{"formula": "ScNbO4", "sg": "Pmn21", "case": "-2% uniaxial strain along [001]", "xc": "PBEsol", "total energy per atom referenced to zero strain [meV atom⁻¹]": 3.424, "uniaxial stress σ (positive in tension) [GPa]": -4.698}
{"formula": "ordered WSe1.75Te0.25", "sg": "P3m1", "case": "+2% biaxial strain in the (0001) plane", "xc": "PBE+D3(BJ)", "V/N [Å³/atom]": 21.0}
{"formula": "CrB", "sg": "Cmcm", "case": "+1% uniaxial strain along [010]", "xc": "PET-OMat-S (machine-learned potential)", "V/N [Å³/atom]": 8.4, "measured": "unstrained CrB (Cmcm): volume = 8.50 Å³/atom (diffraction)"}
{"formula": "3R-MoSe2", "sg": "R3m", "case": "-3% biaxial strain in the (0001) plane", "xc": "GFN1-xTB (tight binding)", "remark": "doubtful: it relaxed to a cell whose proportions differ from the given one's by over 8%", "V/N [Å³/atom]": 19.2}
{"formula": "ordered Ta1.5Nb0.5O5", "sg": "Pm", "xc": "PBE", "average electron effective mass [m0]": 0.60}
{"formula": "GaBNSb", "sg": "R3m", "xc": "rVV10", "DOS within ~0.2 eV of E_F [states/eV per atom]": 0.132}
{"formula": "Ta3SbO10", "sg": "Pmm2", "xc": "PBE", "ΔH_f [eV/atom]": -2.35}
{"formula": "ZrSe2", "case": "sheet, on the lattice of PtSe2", "xc": "HSE06", "theoretical lowest direct band-gap energy E_dir [eV]": 1.797}
{"formula": "PbZrBr6", "case": "sheet, -1.5% biaxial strain in its plane", "xc": "HSE06@PBE", "theoretical bandgap energy [eV]": 4.01}
{"formula": "ordered Mg0.5Cd0.5GeP2", "sg": "I-4", "case": "+1.2% biaxial strain in the (001) plane", "xc": "PBEsol", "(001) out-of-plane strain [%]": -1.563}
{"formula": "CuNi2O3", "sg": "C2/m", "xc": "LDA", "DOS within ~0.4 eV of E_F [states/eV per atom]": 0.572, "spin polarization ratio near the Fermi energy [%]": -9.67, "largest atomic spin magnetic moment [μ_B]": 1.062}
{"formula": "cubic K3Sb", "sg": "Fm-3m", "xc": "LDA", "V/N [Å³/atom]": 34.6, "measured": "volume = 38.29 Å³/atom (diffraction)"}
{"formula": "kieserite-type MgH2SeO5", "sg": "C2/c", "case": "+1.5% uniaxial strain along [010]", "xc": "PBE", "lattice parameter a [Å]": 6.956, "cell parameter along the b axis [Å]": 8.426, "unit-cell parameter c [Å]": 7.726, "mass density [g/cm^3]": 3.020, "average nearest-neighbor distance [Å]": 1.488, "minimum distance from Se to its nearest neighbors [Å]": 1.658}
{"formula": "In2AlN3", "sg": "P-3m1", "case": "at 4 GPa", "xc": "PBE", "V/N [Å³/atom]": 11.3}
{"formula": "CoPdSi4", "sg": "R-3m", "xc": "PET-OMat-S (machine-learned potential)", "ΔH_f [eV/atom]": -0.34}
{"formula": "413 MAX phase Ti4AlN3", "case": "+2.4% uniaxial strain along [11-20], other dimensions held", "xc": "GFN1-xTB (tight binding)", "total energy per atom referenced to zero strain [meV atom⁻¹]": 5.808, "uniaxial stress σ (positive in tension) [GPa]": 7.270}
{"formula": "ordered Al0.125In0.125Ga0.75Sb0.75As0.25", "sg": "Imm2", "xc": "PET-OMat-S+D3(BJ) (machine-learned potential)", "ΔH_f [eV/atom]": -0.08}
{"formula": "K2WCl6", "sg": "Fm-3m", "xc": "LDA", "remark": "doubtful: it includes the strain energy of another functional's geometry", "ΔH_f [eV/atom]": -1.54, "measured": "formation enthalpy = -1380 kJ/mol (single crystal, 298 K)"}
{"formula": "NbNiSi4", "sg": "F222", "case": "at 8 GPa", "xc": "SCAN", "DOS within ~0.2 eV of E_F [states/eV per atom]": 0.626}
{"formula": "ordered Sn0.5Ge0.5Te", "sg": "R3m", "xc": "PET-OMAD-S (machine-learned potential)", "wavenumber of the lowest-lying optical phonon at the Brillouin zone centre (negative if imaginary) [cm-1]": 36.02}
{"formula": "Fe2Ni5", "sg": "C2/m", "case": "+4.5% biaxial strain in the (001) plane", "xc": "revPBE", "theoretical bandgap energy [eV]": 0.00}
{"formula": "HfV2O6", "sg": "C2", "xc": "PBE", "V/N [Å³/atom]": 20.6}
{"formula": "alpha-AlH3", "xc": "MACE-MPA-0 (machine-learned potential)", "wavenumber of the lowest-lying optical phonon at the Brillouin zone centre (negative if imaginary) [cm-1]": 340.5}
{"formula": "WC-type TaC", "sg": "P-6m2", "xc": "LDA", "mass density [g/cm^3]": 14.44, "average nearest-neighbor distance [Å]": 2.242, "lattice parameter a [Å]": 3.003, "unit-cell parameter c [Å]": 2.842, "min. NN distance for Ta [Å]": 2.242, "measured": "TaC (face-centred cubic, Fm-3m): density = 14.3 g/cm³"}